rev-vdW-DF2 predicts that CdInNH2 in P-6m2 has a D_calc of 5.098 g/cm³, an average distance from each atom to its closest neighbor of 2.220 angstrom, a lattice parameter a of 3.495 angstrom, a cell parameter along the c axis of 7.490 angstrom and an average distance from the Cd site to its 6 nearest neighbors of 2.354 angstrom.
PET-OMat-S (machine-learned potential) gives osbornite (titanium(III) nitride) (under uniaxial strain of -3% in the [001] direction) a mean atomic volume of 9.5 A^3/atom. Experimentally, unstrained TiN (Fm-3m) has a volume of 9.51 Å³/atom (diffraction).
B3LYP gives KF in Fm-3m (at 8 GPa) a calculated minimum direct energy gap of 9.445 eV. In experiments on KF (rocksalt, Fm-3m) at ambient pressure, the band gap is 10.7 eV.
PET-OMat-S (machine-learned potential) gives trigonal WSiC2 in P3m1 a compression modulus of 225 GPa.
HSE06@PBE gives trigonal ordered Al0.5Ga0.5N in P3m1 (-3% biaxial strain parallel to (11-20), zero out-of-plane strain) a calculated minimum direct energy gap of 4.704 eV.
DFT (PBEsol) predicts that orthorhombic BaSrTi2O6 (BST 50/50) in Pmm2 ((100) plane strained biaxially by -1%) (remark: doubtful: the cell's symmetry or starting geometry may have kept it from a lower structure) has a perpendicular strain ε_⊥ along the (100) normal of 0.672 %.
DFT (PBEsol) predicts that a sheet of TiSeTe (remark: doubtful) has an E_vac − E_F of 5.10 eV.
MACE-MPA-0 (machine-learned potential) gives VAlO3 in R32 (+3% uniaxial strain along [11-20], other dimensions held) a total energy per atom referenced to zero strain of 8.479 meV atom⁻¹ and a uniaxial tensile stress (negative in compression) of 9.008 GPa.